Calculated properties

| Crystal | Symmetry | Case | Method | Remark | Result | measured |
|---|---|---|---|---|---|---|
| rhombohedral ordered In1.5Al0.5O3 | R3, no. 146 | biaxially strained by +0.8% in the (0001) plane | PBEsol | - | mean electron effective mass 0.20 electron masses | - |
| rhombohedral Hf3Nb2C5 | R-3m, no. 166 | at 2.5 gigapascals | r2SCAN | - | volume 11.8 Å³ per atom | - |
| monoclinic Ag2Cu3NiSn2 | Pm, no. 6 | biaxially strained by +1.5% in the (100) plane | PBE | - | volume 16.1 Å³ per atom | - |
| tetragonal SrRuO3 | I4/mcm, no. 140 | - | SCAN | - | net magnetic moment 0.40 μB per atom | SrRuO3 (orthorhombic perovskite, Pnma): saturation moment per atom = 0.28 μB |
| BSb | - | sheet | RPBE | - | mean in-plane Young's modulus of the sheet 85.17 N/m | - |
| tetragonal ordered MnGa0.5Al0.5Sn | P4mm, no. 99 | spin-paired calculation | PBE | - | volume 17.3 Å³ per atom | - |
| cubic perovskite SnTiO3 | - | at the lattice parameters of PbTiO3 | WC | doubtful | mean electron effective mass 0.64 electron masses | - |
| tetragonal HfWN2 | P4/mmm, no. 123 | - | PBEsol | - | density of states within about 0.2 eV of the Fermi level 0.501 states/eV per atom; mean Fermi velocity 6.199 10⁵ m/s | - |
| trigonal ZrNb3C2N2 | P3m1, no. 156 | - | PBEsol | - | density of states within about 0.4 eV of the Fermi level 0.365 states/eV per atom | - |
| LaScO3 | P3m1 | at 8 GPa | SevenNet-l3i5+D3(BJ) (machine-learned potential) | - | volume 13.0 Å³ per atom | LaScO3 (Pnma) at ambient pressure: volume = 13.31 Å³/atom (diffraction) |
| α-Fe | - | - | SCAN | - | net magnetic moment 2.57 μB per atom | saturation moment per atom = 2.216 μB (extrapolated to 0 K) |
| MoReTe4 | Cm | - | r2SCAN+rVV10 | - | density of states within about 0.2 eV of the Fermi level 0.387 states/eV per atom | - |